TaWO₄ [Cmmm], (100) slab, 3.5 Å film by PBE (remark: doubtful: it includes the strain energy of another functional's geometry) -> surface energy 1.25 J/m²
Mo₄S₅Se₃ [P3m1] by HSE06@PBE -> calculated widest DOS gap near the Fermi level E_F 0.835 eV, calculated electronic gap between occupied and empty levels 0.835 eV
antimony triselenide (Sb₂Se₃) [Pnma] by MACE-MPA-0+D3(BJ) (machine-learned potential) -> volume per atom 27.4 Å3/atom; vs observed: volume = 27.09 Å³/atom (diffraction)
SnGeO₄ [Pmn2₁] by PET-OMat-S (machine-learned potential) -> volume per atom 11.2 Å3/atom